Simulation summary

| crystal | space group | system | theory | remark | result | observed |
|---|---|---|---|---|---|---|
| SnGeSi2Se8 | C2 | neutral Se vacancy (site 3 of 4), 48-atom cell, from the pure elements | r²SCAN+D3(BJ)-ATM | - | energy of formation 1.71 eV | - |
| monoclinic LaRhSb2 | #12 | Pd incorporated on the Rh sublattice (Pd_Rh), on 1 of 8 sublattice sites | PBEsol | - | substitutional energy -0.07 eV | - |
| tetragonal Pd2AuGa2 | #127 | Zn incorporated on the Au sublattice (Zn_Au), on 1 of 6 sublattice sites | SevenNet-l3i5 (machine-learned potential) | - | substitutional energy 0.01 eV | - |
| orthorhombic BaSn2F5I | #51 | neutral vacancy on the Ba sublattice (V_Ba), 36 atoms per supercell | DD-RSH-CAM | doubtful: a hybrid seldom loses a moment, so this one has probably kept a false state from its start | cell spin magnetic moment 0.000 μB; maximum atom-resolved spin moment 0.000 μB | - |
| rhombohedral Sr2PtNiO6 | #148 | - | r²SCAN | - | enthalpy of formation -1.71 eV per atom | - |
| Mg2CdZn2Se5 | I-4m2 | (100) surface, 6.2 Å film | HISS | - | computed minimum vertical band gap 3.090 eV | - |
| triclinic SnSi4Ge4C | #1 | - | PBEsol | - | volume per atom 19.8 Å³ per atom | - |
| cubic Pd2AuBi(110) slab | #225 | thickness t = 7.0 Å | r²SCAN+SOC | - | E_vac − EF 4.60 eV | - |
| tetragonal SrY3Zn4 | #123 | Zr incorporated on the Sr sublattice (Zr_Sr), on 1 of 4 sublattice sites | HSE06 | - | D(E) averaged from about 0.4 eV below to about 0.4 eV above EF 0.606 states/eV per atom | - |
| orthorhombic Ta3WRu2 | #74 | - | r²SCAN+D3(BJ)-ATM | - | enthalpy of formation -0.35 eV per atom | - |
| InAlS2 | Ima2 | (010) surface, 18.0 Å film | mBEEF | - | ionization potential 5.26 eV | - |
| LuAgTe2 | P-3m1 | Se substituting for Te, 1 in 18 | r²SCAN | - | substitutional energy -0.64 eV | - |
| YFe4Ge2 | P42/mnm | (100) surface, 10.7 Å film | PBEsol | - | γ_surf 2.02 J/m^2 | - |
| orthorhombic Zn2PN3 | #36 | - | PBEsol | - | computed band gap 2.67 eV | band gap = 4.2 eV (powder, N K-edge X-ray emission and absorption spectroscopy) |
| orthorhombic Ti7VSi8 | #47 | As incorporated on the Si sublattice (As_Si) (next to 4 Si, 7 Ti and 1 V), on 1 of 16 sublattice sites | optPBE-vdW | - | D(E) averaged from about 0.4 eV below to about 0.4 eV above EF 0.663 states/eV per atom | - |
| beta-cristobalite SiO2 | #122 | - | HSE06 | doubtful: two programs disagree under PBEsol | a-axis length 5.035 Å | a = 5.07, c = 7.17 Å (β-cristobalite) |